formula & symmetry & case & method & remark & result & measured \\
\hline
monoclinic zirconia & P2$_1$/c & +1.6% (010) biaxial strain & rev-vdW-DF2 & doubtful & orientationally averaged effective hole mass (harmonic average) 2.574 mₑ & - \\
wurtzite GaP & P63mc & - & PBEsol & - & G$_H$ 49.50 GPa; Young's modulus E in the Hill approximation 124.8 GPa; C$_{11}$ 159.1 GPa; C$_{12}$ 57.64 GPa; C$_{13}$ 40.68 GPa & GaP (F-43m): Young's modulus = 139 GPa (polycrystal, 298 K); GaP (zincblende, F-43m): shear modulus = 58 GPa (isotropic polycrystal average) \\
antifluorite Li2Te & Fm-3m & - & PBE & - & lowest zone-centre optic mode frequency (negative when imaginary) 246.5 cm⁻¹; average high-frequency dielectric constant 4.990; long-wavelength refractive index n$_∞$ averaged over polarisation directions 2.234; birefringence n$_∥$ − n$_⊥$ relative to the optic axis 0.000 & - \\
AlB$_4$N$_3$P$_2$ & Cm & - & GFN1-xTB (tight binding) & - & orientationally averaged effective hole mass (harmonic average) 1.160 mₑ & - \\
B1 lithium hydride & - & - & HSE06 & - & calculated VBM–CBM gap 4.0 eV & - \\
Li$_2$PdP$_2$O$_7$ & Imma & uniaxial strain ∥ [100]: +2.25% & PBE & - & electron band mass 3.50 mₑ & - \\
PdNiSi$_2$ & P2$_1$ & - & PBEsol & - & volume per atom 13 A^3/atom & - \\
ordered W$_{0.5}$Mo$_{0.5}$O$_3$ & Pmma & Pmma chemical order, 67% hetero-pairs & PBEsol & - & enthalpy of formation -2.1 eV/atom & - \\
Hf2ZrSi3N8 & P1 & +1% biaxial strain in the (010) plane & MACE-MPA-0+D3(BJ) (machine-learned potential) & - & volume per atom 12 A^3/atom & - \\
RuNiAl2 & P4/mmm & -1.5% uniaxial strain along [100], other dimensions held & PBEsol & - & density of states within about 0.2 eV of the Fermi energy 0.346 states/eV per atom; mean Fermi speed 5.353 10⁵ m/s; energy difference ΔE with respect to the unstrained lattice 2.625 meV/atom; axial stress under uniaxial loading (tensile positive) -4.713 GPa & - \\
CoPd$_3$Si$_4$ & Pm & - & PBE & - & density ρ 7.183 g/cm3; ⟨d$_{NN}$⟩ 2.376 Å; length of lattice vector a 5.538 Å; unit-cell parameter b 3.359 Å; c-axis lattice parameter 6.096 Å; conventional unit cell angle β 90.34 degrees & - \\
PtHg$_2$ & P4/mmm & - & PET-MAD-S 1.6 (machine-learned potential) & without LO-TO splitting & top zone-centre optical mode 162 cm⁻¹ & - \\
Cd2SeTe & R3m & -2% biaxial strain in the (0001) plane & r²SCAN+rVV10 & - & energy difference ΔE with respect to the unstrained lattice 6.179 meV/atom; average in-plane stress (tensile positive) -1.593 GPa & - \\
Cd$_2$HgS$_2$Se & P3m1 & - & PBE & - & G$_H$ 15.82 GPa; Young's modulus E in the Hill approximation 42.92 GPa; C$_{11}$ 75.82 GPa; C$_{12}$ 38.94 GPa; C$_{13}$ 34.33 GPa; C$_{33}$ 81.93 GPa & - \\
Na$_2$Bi$_2$S$_3$Se & Imm2 & uniaxial strain ∥ [010]: -3.6% & PET-OMat-S (machine-learned potential) & - & volume per atom 24 A^3/atom & - \\
BaCaHf2O6 & P4/mmm & on the lattice of BaPbHf2O6 & PBEsol & - & electron band mass 0.47 mₑ & - \\
tungsten disulfide (WS$_2$) & - & sheet, uniaxially strained by +6% along a shortest lattice vector, transverse dimensions unchanged & LDA & - & WF 6.0 eV & - \\
Mg2Co3Pt3C2 & P-4m2 & - & MACE-MPA-0 (machine-learned potential) & - & lowest zone-centre optic mode frequency (negative when imaginary) -68.29 cm⁻¹ & - \\
TaMoCo$_2$ & Cmmm & [001]–[100] shear strain: +1.2% & PET-OMat-S (machine-learned potential) & - & lowest zone-centre optic mode frequency (negative when imaginary) 64.06 cm⁻¹ & - \\
GeBiSbTe4 & R3m & -0.5% biaxial strain in the (0001) plane & LDA & - & volume per atom 30 A^3/atom & - \\
gold(I) bromide (AuBr) & - & sheet & r2SCAN & - & lowest zone-centre optic mode frequency (negative when imaginary) 35.60 cm⁻¹ & - \\
rutile germanium dioxide & - & +1% (001) biaxial strain & PBEsol & without LO-TO splitting & top zone-centre optical mode 799 cm⁻¹ & unstrained GeO2 (rutile-type, P42/mnm): highest zone-centre phonon = 873 cm⁻¹ (300 K, micro-Raman spectroscopy) \\
PtCdSi & F$\bar{4}$3m & - & PBEsol & - & lowest zone-centre optic mode frequency (negative when imaginary) 175.6 cm⁻¹ & - \\
MoAg & Cmmm & - & PBE & - & volume per atom 16 A^3/atom & - \\